compound & space group & case & method & remark & result & measured \\
\hline
YNbSi (yttrium niobium silicide) & P4/nmm & - & GGA-PBEsol & - & volume per atom 20.2 Å^3/atom & - \\
Sr3Cu2O5 (strontium copper oxide) & Immm & (010) face, slab thickness = 3.9 Å & PBEsol+DMFT & - & largest long-lived d-shell local moment in the paramagnetic state 0.803 Bohr magnetons; largest unscreened (instantaneous) d-shell local moment 0.928 Bohr magnetons & - \\
sodalite-type Ca4Al6O13 & - & In_Ca center, 1/8 substitution & r²SCAN & - & calculated width of the largest electronic gap close to EF 2.540 eV; calculated HOMO-LUMO gap 0.670 eV & - \\
Co2Ge (cobalt germanide) & - & (100)-cut slab, ≈7 Å thick, Co → Pt substitution at the outermost Co sites & GGA-PBEsol & - & vacuum work function 4.86 eV & - \\
Ti2PdSi2 (titanium palladium silicide) & P4/mbm & - & MS-B86bl & - & near-Fermi-level density of states (DOS, window half-width ≈ 0.4 eV) 0.538 states/eV per atom & - \\
PtS (platinum sulfide) & P42/m & Cr_Pt center (site 3 of 3), 1/16 substitution & r²SCAN & - & calculated width of the largest electronic gap close to EF 0.377 eV; calculated HOMO-LUMO gap 0.377 eV & undoped PtS (P42/mmc): band gap 1.4 eV (powder, diffuse reflectance) \\
intermetallic Ta6WMo5 & Immm & (001) face, slab thickness = 6.8 Å & r²SCAN & - & surface energy per unit area 2.99 J m-2 & - \\
SrAl2H2 (strontium aluminum hydride) & P-3m1 & - & OFR2 & - & calculated band gap 0.00 eV & - \\
Ta4VN5 (tantalum vanadium nitride) & P-6m2 & neutral vanadium-on-Ta antisite (site 2 of 2), 40-atom host supercell, chemical potentials taken from the elemental phases & r²SCAN & - & defect formation energy 0.14 eV & - \\
AuAgF6 & P312 & S substituting for F, 1 in 18 & r²SCAN+D3(BJ) & - & M_tot per cell 1 Bohr magnetons; largest atomic spin magnetic moment 0.684 Bohr magnetons & - \\
perovskite RbCuF3 & I4/mcm & - & SevenNet-l3i5 (machine-learned potential) & without LO-TO splitting & highest optical phonon frequency at Γ 474 cm⁻¹ & - \\
AcPtI (actinium platinum iodide) & - & V_Ac[0] center in a sheet, supercell size: 24 atoms & r²SCAN & doubtful & M_tot per cell 0.333 Bohr magnetons; largest atomic spin magnetic moment 0.034 Bohr magnetons & - \\
ordered AlP0.5As0.5 & R3 & Si_P center (site 1 of 2), 1/8 substitution & GGA-PBEsol & - & ΔE_sub 1.78 eV & - \\
Zr12Mn2CuAu & Cmmm & - & r²SCAN & - & volume per atom 20.2 Å^3/atom & - \\
Co2Sb2TeS & P21 & - & MACE-MPA-0 (machine-learned potential) & - & transverse wave speed cT in a polycrystalline solid 2.643 km/s; ΘD (elastic) 327.5 K & - \\
intermetallic Mg5Rh4Ga2 & P-1 & (001) face, slab thickness = 7.5 Å & HISS & - & vacuum work function 3.86 eV & - \\
B1 HfN & - & - & rev-vdW-DF2 & - & near-Fermi-level density of states (DOS, window half-width ≈ 0.4 eV) 0.293 states/eV per atom & - \\
ScSiTe3 & P-31m & - & HSE06+D3 & - & lattice parameter along the a axis 6.995 Å; length of lattice vector c 7.305 Å; density 4.890 g/cc; mean nearest-neighbor separation 2.551 Å; average interlayer distance d 7.304 Å & - \\
ZrSe2 (zirconium selenide) & P63/mmc & Sb_Se center (site 2 of 2), 1/24 substitution & MACE-MPA-0+D3(BJ) (machine-learned potential) & - & ΔE_sub 1.68 eV & - \\
intermetallic Sc5Sn3 & P63/mcm & Ga_Sn center, 1/12 substitution & DFT-LDA & - & near-Fermi-level density of states (DOS, window half-width ≈ 0.4 eV) 0.781 states/eV per atom & - \\
intermetallic Pt3Ir2Co & Cmmm & - & r²SCAN & - & density 19.86 g/cc; mean nearest-neighbor separation 2.694 Å; lattice parameter along the a axis 3.846 Å; cell length b 11.54 Å; length of lattice vector c 7.755 Å; average distance between Co and its 12 nearest neighbours 2.701 Å & - \\
intermetallic Ca2Au3Bi & P6/mmm & Zr_Ca center (next to 12 Au and 2 Ca), 1/12 substitution & HSE & doubtful & near-Fermi-level density of states (DOS, window half-width ≈ 0.4 eV) 0.280 states/eV per atom & - \\
ordered W0.6Mo0.4 & R-3m & - & EAM (force field) & - & volume per atom 15.9 Å^3/atom & - \\
Ti3Te & Pm-3n & neutral Ti-on-Te antisite, 32-atom cell & r²SCAN+SOC & - & near-Fermi-level density of states (DOS, window half-width ≈ 0.4 eV) 1.321 states/eV per atom & - \\
Ga4AlSb5 & I-4m2 & neutral Sb-on-Al antisite, 50-atom cell, from the pure elements & PET-OMAD-S+D3(BJ) (machine-learned potential) & - & defect formation energy 1.10 eV & - \\
SrAg2Te2 (strontium silver telluride) & C2/c & (001) face, slab thickness = 6.8 Å & HISS & - & calculated band gap 1.99 eV & - \\
Ti4TaMo3C6 (titanium tantalum molybdenum carbide) & P1 & - & PET-MAD-S 1.6 (machine-learned potential) & - & incompressibility 188 GPa & - \\
LiUN2 (lithium uranium nitride) & I41/amd & (001) face, slab thickness = 8.3 Å & HSE & - & magnetic moment 0.25 μB/atom & - \\
intermetallic Sr2Au3Ga6 & P31m & V_Ga[0] center (3-fold site), 33-atom host supercell, chemical potentials taken from the elemental phases & r²SCAN+SOC & doubtful: it includes the strain energy of another functional's geometry & defect formation energy 1.22 eV & - \\
Ga3P2As & C2/m & Te_As center, 1/6 substitution & r²SCAN & - & lattice parameter along the a axis 13.24 Å; cell length b 3.904 Å; length of lattice vector c 11.14 Å; avg. dopant–NN distance (4 neighbors) 2.658 Å; volume change per atom 1.541 % & - \\
Sr3BeN2O & P4/mmm & - & BEEF-vdW & doubtful: it includes the strain energy of another functional's geometry & ΔEf -1.41 eV per atom & - \\
HfTi3Mo4C8 (hafnium titanium molybdenum carbide) & P2/m & V_C[0] center (site 1 of 3), supercell size: 32 atoms & GGA-PBEsol & - & near-Fermi-level density of states (DOS, window half-width ≈ 0.4 eV) 0.345 states/eV per atom & - \\